## Pd2InSb [P4/mmm, #123]
PET-OMat-S (machine-learned potential) results
volume: 18.9 Å³ per atom

## YP2 [P6/mmm, #191]
PET-OMat-S (machine-learned potential) results
volume: 18.6 Å³ per atom

## portlandite (CaH2O2)
PBE+D3(BJ) results
volume: 10.6 Å³ per atom
measured: volume = 10.96 Å³/atom (298 K, diffraction)

## LaScTa2O8 [Cm, #8], -0.75% [001] uniaxial strain
DFT-PBEsol results
longest distance from Ta to its first shell of neighbours: 2.150 Å
mean transverse strain: 0.151 %

## YPbNI2 [P-6m2, #187]
rVV10 results
density: 6.233 g/cm³
mean distance to the nearest neighbour: 2.831 Å
lattice constant a: 3.954 Å
lattice constant c: 11.10 Å
mean distance from the N site to its 3 nearest neighbours: 2.283 Å

## ordered CdS0.5Se0.5 [P-4m2, #115], under biaxial strain of +3% in the (001) plane, other dimensions fixed
PET-OMat-S (machine-learned potential) results
lowest optical phonon at the zone centre (negative if imaginary): 51.30 cm⁻¹

## Mo6CoAg [Pm-3, #200], (001) in-plane biaxial strain of +0.8%
DFT-PBEsol results
density of states within about 0.2 eV of the Fermi level: 1.146 states/eV per atom
spin polarisation near the Fermi level: -21.46 %
largest spin moment on one atom: 0.869 μB
energy relative to the unstrained cell: 2.963 meV/atom
mean in-plane stress, positive in tension: 3.922 GPa

## TiSiO4 [Fmmm]
rigid-ion Morse (force field) results
volume: 20.8 Å³ per atom

## AgCuAl2 [Pmm2, #25]
PET-MAD-S 1.6 (machine-learned potential) results
lowest optical phonon at the zone centre (negative if imaginary): 82.72 cm⁻¹

## YCo5 [P6/mmm, #191]
DFT-PBE results
density of states within about 0.2 eV of the Fermi level: 1.502 states/eV per atom
spin polarisation near the Fermi level: -77.27 %
largest spin moment on one atom: 1.462 μB
measured: ordered moment = 1.72 μB (CaCu5 type, for Co, 3g site, neutron diffraction)

## SnGeS2Te2 [Pm, #6], at a pressure of 4.5 GPa
PBE+D3(BJ) results
volume: 22.2 Å³ per atom

## cubic indium phosphide [F-43m, #216]
PBE0@PBE results
calculated band gap: 2.02 eV
measured: band gap = 1.35 eV (300 K)

## Nb2VN3 [P-6m2], +3.6% biaxial strain in the (0001) plane
CHGNet 0.3.0 (machine-learned potential) results
volume: 10.8 Å³ per atom

## Co3TlN [Pm-3m, #221], alternating spin-up and spin-down (111) planes
DFT-PBE results
density: 11.29 g/cm³
mean distance to the nearest neighbour: 2.096 Å

## GaScO3 [R-3]
DFT-PBEsol results
volume: 10.6 Å³ per atom

## La2FeAlO6 [Fm-3m, #225], at a pressure of 2.5 GPa
DFT-PBEsol results
remark: doubtful
volume: 10.6 Å³ per atom